Experimentally, unstrained GaP (cubic, F-43m) has a hole mass of 0.6 m_e. At the RPBE level, wurtzite GaP (space group P63mc) (-1.5% biaxial strain in the (0001) plane) shows a directionally averaged hole effective mass (harmonic mean) of 0.257 m₀.
At the GGA-PBE level, tetragonal YPt2Pb2 (space group I4/mmm, tetragonal) shows a formation enthalpy of -0.23 eV atom⁻¹.
According to PET-MAD-S 1.6 (machine-learned potential), B2 W0.5Mo0.5 (space group Pm-3m, cubic) (+0.75% biaxial strain in the (001) plane) has a frequency of the lowest Γ-point optical mode (negative values denote imaginary frequencies) of 174.0 cm^-1.
At the GGA-PBEsol level, triclinic MgAg2SiS4 (space group P1, triclinic) shows a mass per unit volume of 3.902 g cm⁻³, an average nearest-neighbour interatomic distance of 2.260 Å, a unit-cell parameter a of 6.720 Å, a lattice parameter b of 6.782 Å and a lattice parameter c of 7.832 Å.
According to MACE-MPA-0 (machine-learned potential), tetragonal LaYTi2O6 (space group P4/mmm, tetragonal) has a Hill-averaged shear modulus GH of 77.61 GPa, a Hill-averaged Young's modulus of 207.3 GPa, an elastic constant C11 of 354.5 GPa, an elastic constant C12 of 144.1 GPa, an elastic constant C13 of 133.1 GPa and an elastic constant C33 of 362.4 GPa.
At the r2SCAN+rVV10 level, a sheet of WNbTe4 shows an electron work function of 5.03 eV.
At the GGA-PBE level, tetragonal WCu (space group P4/nmm, tetragonal) (+1.6% biaxial strain in the (100) plane) shows a mean density of states in a window of roughly ±0.2 eV centred on EF of 0.580 states/eV per atom and a mean Fermi velocity ⟨vF⟩ of 3.730 10⁵ m/s.
At the GFN1-xTB (tight binding) level, CuAu-ordered InGaP2 (space group P-4m2) (-0.75% uniaxial strain along [110]) shows a frequency of the lowest Γ-point optical mode (negative values denote imaginary frequencies) of 68.61 cm^-1.
At the PET-OMAD-S (machine-learned potential) level, tetragonal ordered Sn0.2Si0.8C (space group I-4m2, tetragonal) shows an elastic constant C44 of 176.7 GPa, a VRH Poisson's ratio of 0.199, a calculated Vickers hardness (empirical relation) of 22.27 GPa, a longitudinal wave velocity of the polycrystalline aggregate of 9.590 km/s, a S-wave velocity of the polycrystalline material of 5.879 km/s and a Debye temperature from elastic constants of 860.3 K.
According to GGA-PBE, Hf3ZrO8 (space group P-42m) (+0.5% uniaxial strain along [001]) has a ⟨ε⊥⟩ of -0.048 %.
At the SCAN level, orthorhombic CrCS (space group Pmn21, orthorhombic) (+1.6% biaxial strain in the (001) plane) shows a mean atomic volume of 11.5 A^3/atom.
According to DFT-LDA, monoclinic MgI2O6 (space group P21, monoclinic) (+6.75% shear strain between [010] and [001]) has a calculated band gap of 3.14 eV.
In experiments on Lu2Ti2O7 (Fd-3m) at ambient pressure, the density is 7290 kg/m³. In experiments on Lu2Ti2O7 (cubic pyrochlore, Fd-3m) at ambient pressure, a = 10.019 Å. According to GGA-PBEsol, pyrochlore Lu2Ti2O7 (space group Fd-3m) (at 2 GPa) has a unit-cell parameter a of 9.946 Å, a mass per unit volume of 7.529 g cm⁻³, an average nearest-neighbour interatomic distance of 1.999 Å, a d_min(Ti–first shell) of 1.941 Å, a distance from Ti to its farthest first-shell neighbor of 1.941 Å and a ΔV/V of -0.924 %.
According to GFN1-xTB (tight binding), monoclinic Ga5AlP6 (space group Cm, monoclinic) (-1% uniaxial strain along [010]) has a mean atomic volume of 22.2 A^3/atom.
At the GLLB-SC level, trigonal Mg3SSe2 (space group P3m1, trigonal) shows an effective mass of electrons of 0.26 m₀.
According to GGA-PBE, spinel zinc indate (+0.5% biaxial strain in the (001) plane) has a calculated lowest direct bandgap of 1.143 eV.
According to GGA-PBEsol, B2NP (space group Cm) (+1.5% biaxial strain in the (001) plane, other dimensions held) has a directionally averaged hole effective mass (harmonic mean) of 0.397 m₀, a strain energy of 6.397 meV atom⁻¹ and an avg. in-plane stress (+ = tension) of 7.986 GPa.
At the GGA-PBEsol level, rhombohedral LuBiAl2O6 (space group R3, rhombohedral) (-2.4% biaxial strain in the (0001) plane) shows a directionally averaged hole effective mass (harmonic mean) of 1.623 m₀.
According to PBE+U, Ag2MnNiF7 (space group Imma) has a mean atomic volume of 13.8 A^3/atom.
According to SCAN, an atomically thin sheet of Pt3TeSSe4 (+1.6% uniaxial strain along a shortest lattice vector, other dimensions held) (remark: doubtful) has a valence band maximum below the vacuum level of 6.02 eV.
At the PET-OMAD-S (machine-learned potential) level, SnSiGe2 (space group I-42d) (+3% biaxial strain in the (001) plane) shows a mean atomic volume of 25.1 A^3/atom.
According to GGA-PBEsol, Mg2Zn3O5 (space group Cm) has a mean atomic volume of 11.9 A^3/atom.
At the GGA-PBEsol level, RuCo (space group P3m1) (-1% biaxial strain in the (0001) plane) shows a net magnetization of 0.53 μ_B/atom.
As measured, AlAs (F-43m) has a volume of 22.67 Å³/atom (diffraction). According to DFT-LDA, B8 aluminum arsenide has a mean atomic volume of 17.7 A^3/atom.